[PBE+D3(BJ)] Cl4Zr (P2/c, No. 13), -3.6% isotropic strain within the (001) plane: longest Zr–neighbour distance in the first coordination sphere = 2.664 Å
[r2SCAN+rVV10] FeP (Pnma, No. 62), constrained to the FeAs lattice: computed VBM–CBM gap = 0.00 eV
[DFT-PBE] quartz (O2Si) (P3121, No. 152): computed VBM–CBM gap = 5.67 eV; vs measured: band gap = 8.9 eV (α-quartz)
[PET-MAD-S 1.6 (machine-learned potential)] Li2Pt5Zn5 (Cmm2, No. 35): mean atomic volume = 16.7 Å³ per atom
[DFT-PBE] AsCd3P (Cmme, No. 67): mean atomic volume = 25.8 Å³ per atom
[EAM (force field)] B2 AlNi: GH = 24.30 GPa, E_Hill = 67.42 GPa, elastic tensor component C11 = 104.2 GPa, elastic tensor component C12 = 97.28 GPa, elastic tensor component C44 = 65.41 GPa; vs measured: shear modulus = 71.5 GPa (B2, 298 K), Young's modulus = 184 GPa (single crystal, aggregate average of measured single-crystal constants), C11 = 212 GPa (B2, single crystal, 298 K), C12 = 143.2 GPa (single crystal), C44 = 116.8 GPa (single crystal)
[MACE-MPA-0 (machine-learned potential)] CoNbRu5Ta (Immm, No. 71): bulk modulus B = 259 GPa
[DFT-PBE] Co2PtNi (Pmmm): ρ = 12.58 g/cm^3, mean nearest-neighbour distance = 2.466 Å, lattice parameter along the a axis = 2.613 Å, length of lattice vector b = 3.643 Å, c = 5.153 Å, average nearest-neighbor distance at the 12-coordinate Pt site = 2.623 Å
[PBE+D3(BJ)] Cd2O4SnZn (Amm2, No. 38), pressure: 6 GPa: lattice parameter along the a axis = 4.338 Å, length of lattice vector b = 6.920 Å, c = 6.962 Å, ρ = 7.515 g/cm^3, mean nearest-neighbour distance = 2.144 Å
[DFT-PBE] TaNbPt6 (P4/mmm), on the lattice of TaNbCo6: density of states within about 0.2 eV of the Fermi energy = 0.980 states/eV per atom
[DFT-PBE] Pb2SnNbO6 (P4/mmm): density of states within about 0.2 eV of the Fermi energy = 0.276 states/eV per atom
[PW91] Ca2ClFeO3, sheet, -2% in-plane biaxial strain: computed VBM–CBM gap = 0.00 eV
[DFT (r2SCAN)] NbO4Sc (P-4m2, No. 115): hole effective mass mh* harmonically averaged over directions = 1.323 mₑ
[DFT-PBEsol] HfTaSSe3, sheet, -1.6% biaxial strain in its plane: mean nearest-neighbour distance = 2.526 Å, out-of-plane distance between the outermost atoms = 3.310 Å, shortest S–X distance (X in the first shell) = 2.451 Å, longest S–neighbour distance in the first coordination sphere = 2.494 Å
[MACE-MPA-0 (machine-learned potential)] HfO5W (C2, No. 5): mean atomic volume = 12.6 Å³ per atom
[DFT (r2SCAN)] SnO, sheet: IP = 5.32 eV
[HSE06@PBE] O2Zr (P42/nmc, No. 137), +1.2% isotropic strain within the (001) plane: computed minimum direct band gap = 5.963 eV; vs measured: O2Zr (tetragonal, P42/nmc): smallest direct gap = 5.87 eV (film, nanostructure, 5 nm layers in Al2O3 nanolaminate, Al2O3 absorption subtracted, optical transmission and reflection)
[MACE-MPA-0 (machine-learned potential)] Bi2MnY (I4/mmm, No. 139), +1.5% isotropic strain within the (100) plane: mean atomic volume = 26.2 Å³ per atom
[MACE-MPA-0 (machine-learned potential)] O3PbZr (Pm-3m, No. 221), constrained to the PbTiO3 lattice (remark: without LO-TO splitting): highest-frequency Γ mode without LO–TO splitting = 788 cm-1
[DFT (r2SCAN)] LaMgO4Y (I4mm, No. 107), pressure: 6 GPa (remark: doubtful): hole effective mass mh* harmonically averaged over directions = 1.725 mₑ
[hybrid DFT (HSE06)] ScTaO4 (P-4m2), at 1.5 GPa: computed minimum direct band gap = 4.425 eV
[WC] cubic SiV3 (remark: doubtful: it includes the strain energy of another functional's geometry): formation enthalpy = -0.50 eV atom⁻¹; vs measured: formation enthalpy = -36.9 kcal/mol (298 K)
[PBE+D3(BJ)] CuSnO2 (P4mm): density of states within about 0.2 eV of the Fermi energy = 0.456 states/eV per atom, mean carrier speed at the Fermi energy = 3.254 10⁵ m/s
[PW91] Al2AsGaSb2 (Pm, No. 6), applied [010]–[100] shear of +2.25%: CBM effective mass = 0.04 mₑ